When vanadium dioxyfluoride (Pnma) is calculated with r2SCAN+rVV10, the computed band gap is 2.8 eV. When CaCd2As2 (P-3m1) is calculated with HSE, the computed band gap is 1.0 eV. When lithium indium tungstate (C2/c) is calculated with HSE, the computed band gap is 4.6 eV. When Ba2ZnTeO6 (Fm-3m) is calculated with an optimally tuned hybrid with spin-orbit coupling, the computed band gap is 3.3 eV. In experiments on Ba2ZnTeO6 (12-layer polytype, R-3m), the band gap is 3.52 eV (powder, UV-visible absorption). We ran HSE on Hg4Sb4O5Br6 (P2_1/c) and found that its computed band gap is 3.3 eV. When indium oxychloride (Pmmn) is calculated with vdW-DF3-opt2, the computed band gap is 2.3 eV. We ran HSE on Th3P4 (I-43d) and found that its computed band gap is 0.7 eV. When it is measured, the band gap is 0.44 eV (experimental value quoted from Schoenes et al.). We ran HSE on InTaO3 (R-3) and found that its computed band gap is 1.4 eV. When gold(I) cyanide (P6mm) is calculated with r2SCAN+D4, the computed band gap is 1.2 eV. We ran GW (G0W0 from r2SCAN) on AgBiTi2O6 (Cm) (start: r²SCAN) and found that its computed band gap is 3.5 eV. When ordered Ga0.5Al0.5Br2 (I-42m) is calculated with HSE, the computed band gap is 4.4 eV. When RbY(TeO3)2 (P21/c) is calculated with HSE, the computed band gap is 4.8 eV. When SmNbO4 (P2/c) is calculated with HSE (remark: 4f levels left out), the computed band gap is 5.0 eV. In the lab, SmNbO4 (monoclinic fergusonite, C2/c) shows a band gap of 4.95 eV (powder, UV-vis diffuse reflectance). When GaGeS (R-3m) is calculated with HSE06 with spin-orbit coupling, the computed band gap is 0.7 eV. When Nb3TeCl7 (P-3m1) is calculated with HSE, the computed band gap is 1.6 eV. We ran HSE on Li2Th(CN2)3 (P3_112) and found that its computed band gap is 4.8 eV.